Simulation summary

Calculations on Li2MoO4 (R3) with PBE yield a formation energy of -2.17 eV atom⁻¹. When Li2MoO4 (hexagonal, R-3) is measured, the formation enthalpy is -1521 kJ/mol.
With r2SCAN, we obtain for Fe5RhSi2 (P-4m2) a volume per atom of 11.6 Å³/atom.
With r2SCAN, we obtain for rhombohedral barium cerate (R-3, No. 148) a bulk modulus B_0 of 88 GPa.
With r²SCANh, we obtain for monoclinic LaTaN3 (P21/c, No. 14) a calculated direct band gap of 1.49 eV, a calculated energy gap including spin-orbit interaction of 1.40 eV, a mass density of 8.83 g/cm3 and a decomposition energy ΔE_d (compound minus competing phases) of 60 meV per atom.
Calculations on rhombohedral Mn2AlSbO6 (R3, No. 146) with r²SCAN+U yield a calculated bandgap energy of 2.32 eV.
With r2SCAN, we obtain for trigonal Ba2CaAl3Ge3 (P-31m, No. 162) a formation energy of -0.54 eV atom⁻¹.
Calculations on orthorhombic MnThSe3 (Cmcm, No. 63) with r2SCAN yield a formation energy of -1.59 eV atom⁻¹.
With r2SCAN, we obtain for hexagonal Zr3Cd (P63/mmc, No. 194) a volume per atom of 22.3 Å³/atom.
With r²SCAN+rVV10, we obtain for trigonal sodium hexachloroniobate (P312, No. 149) a volume per atom of 26.8 Å³/atom. Experiment gives NaNbCl6 (P21/c) a volume of 26.04 Å³/atom (diffraction).
With PBE, we obtain for RbSm5Te8 (C2/m) (remark: 4f moments left out) a magnetic moment per atom of 0.00 μB/atom.
With r2SCAN, we obtain for rhombohedral CuNiF6 (R-3, No. 148) a maximum local magnetic moment of 1.04 μ_B, a magnetization of 0.13 T and an unsigned degree of spin polarisation at E_F of 100 %.
With r2SCAN, we obtain for monoclinic Ca2NiCoO6 (P21/c, No. 14) a volume per atom of 10.0 Å³/atom.
Calculations on sulvanite-type copper tantalum telluride with r2SCAN yield a mass density of 6.91 g/cm3, a decomposition energy ΔE_d (compound minus competing phases) of -91 meV per atom and a cohesive energy (E_coh) of 3.92 eV atom⁻¹.
Calculations on tetragonal zirconyl fluoride (P4/mmm, No. 123) with r²SCAN+rVV10 yield a magnetic moment per atom of 0.00 μB/atom.
With HSE06, we obtain for orthorhombic LiCaF3 (Cmcm, No. 63) a calculated bandgap energy of 10.27 eV.
With r²SCAN+rVV10, we obtain for RbAuZnSb2 (P42/mmc) a volume per atom of 28.1 Å³/atom.
With r2SCAN, we obtain for tetragonal KNa2BrF2 (P4/mmm, No. 123) a magnetic moment per atom of 0.00 μB/atom.
Calculations on CsFeO2 (I-42d) with r²SCAN linear response, Monte Carlo yield a T_N (linear response) of 1116 K.
Calculations on tetragonal CeCo9Si4 (I4/mcm, No. 140) with PBEsol yield a mass density of 7.92 g/cm3 and a total DOS at the Fermi energy of 1.22 per eV per atom.
Calculations on SrLaCu2O4 (I-42m) with PBE yield a formation energy of -1.94 eV atom⁻¹.
With r2SCAN, we obtain for orthorhombic Y3SbTe2Cl2 (Cmmm, No. 65) a mass density of 4.54 g/cm3, a decomposition energy ΔE_d (compound minus competing phases) of 34 meV per atom and a cohesive energy (E_coh) of 4.65 eV atom⁻¹.
Calculations on Cs3Au2Br (P4/mmm) with r²SCAN+rVV10 yield a formation energy of -0.89 eV atom⁻¹.
With r²SCAN+rVV10, we obtain for Rb2SiI6 (P4/mnc) a magnetic moment per atom of 0.00 μB/atom.
With PBE, we obtain for elpasolite K2NaCuF6 a maximum local magnetic moment of 1.11 μ_B, a magnetization of 0.00 T and an energy of the lowest non-ferromagnetic order relative to the ferromagnetic state of -6 meV per magnetic atom.